PdPtS₂ in P2/m / DFT-PBE / volume: 19.2 Å³ per atom
LuYB₈ in Pmc2₁ / MACE-MPA-0 (machine-learned potential) / volume: 9.9 Å³ per atom
Ta₂TiGe₂Si₄ in C222 / SevenNet-l3i5 (machine-learned potential) / volume: 15.2 Å³ per atom
MgLiNiIn in I4̄m2 / SevenNet-l3i5 (machine-learned potential) / volume: 15.9 Å³ per atom
scheelite-type potassium pertechnetate / SevenNet-l3i5 (machine-learned potential) / volume: 18.3 Å³ per atom; vs observed: volume 16.99 Å³/atom (diffraction)
ordered Sn₀.₅Ge₀.₅O₂ in Immm / r2SCAN+rVV10 / volume: 10.6 Å³ per atom
Zn₄SnSiO₈ in F4̄3m / r2SCAN+D3(BJ)-ATM / volume: 10.6 Å³ per atom
ferroelectric LiTaO3 in R3c / DFT (r2SCAN) / volume: 10.5 Å³ per atom; vs observed: volume 10.57 Å³/atom (293 K, diffraction)